DFT results

We ran r2SCAN meta-GGA on ordered Ge1.5Si0.5C (P3m1) (external pressure of 0.5 GPa) and found that its lattice constant a is 3.048 Å, its lattice parameter c is 11.52 Å, its theoretical density is 4.835 g/cm^3 and its avg. NN distance rNN is 1.977 Å.
When rock-salt LuSe (Fm-3m) is calculated with PET-OMAD-S (machine-learned potential) (remark: without LO-TO splitting), the highest phonon wavenumber at q = 0 (without LO–TO splitting) is 145 cm⁻¹.
When AgLiSO4 (P63) is calculated with r2SCAN meta-GGA, the average electron effective mass is 0.61 mₑ.
When Na3V6N11 (P4bm) (ε_[100] = -2%, uniaxial) is calculated with r²SCAN+D3(BJ), the average electron effective mass is 1.78 mₑ.
We ran DFT (PBEsol) on ordered Ge0.5Si0.5O2 (P321) (+2% equibiaxial strain in (0001), other strain components zero) and found that its E_strain is 2.612 meV per atom and its average in-plane normal stress (+ tensile, − compressive) is 1.327 GPa.
When a two-dimensional structure of MoS2 (uniaxial Δa/a0 = +1.5%, with a the shortest lattice vector) is calculated with PET-OMat-S (machine-learned potential), the E_strain is 2.256 meV per atom and the uniaxial stress (tension positive) is 1.616 N/m.
When BaPbSn2O6 (Pmm2) is calculated with DFT (PBEsol) (remark: doubtful), the hole conductivity effective mass (directional harmonic mean) is 1.351 mₑ.
We ran CHGNet 0.3.0 (machine-learned potential) on VRuO4 (Cmmm) ((001) biaxial strain, ε = +1%) (remark: doubtful: it relaxed to a cell whose proportions differ from the given one's by over 8%) and found that its atomic volume is 10.8 Å³/atom.
When FeNiB (Ima2) (external pressure of 16 GPa) is calculated with DFT (PBEsol), the density of electronic states g(E) within roughly 0.2 eV on either side of the Fermi level is 0.767 states/eV per atom, the near-EF spin polarization is -31.26 % and the highest spin moment of any atom is 1.633 μ_B.
When BaSrZr2Te6 (P-6m2) is calculated with DFT (PBE), the formation energy is -1.10 eV/atom.
We ran HSE06@PBE on a sheet of Zr3Cl4F2 (+1.5% uniaxial strain in its plane, at right angles to a shortest lattice vector) and found that its VBM depth below vacuum is 4.15 eV.
We ran DFT (PBEsol) on vacancy-ordered double perovskite Cs2PtCl6 (Fm-3m) (+1.5% equibiaxial strain in (001), other strain components zero) (remark: without LO-TO splitting) and found that its highest phonon wavenumber at q = 0 (without LO–TO splitting) is 333 cm⁻¹. In the lab, unstrained Cs2PtCl6 (Fm-3m) shows a highest zone-centre phonon of 338.9 cm⁻¹ (low-temperature Raman).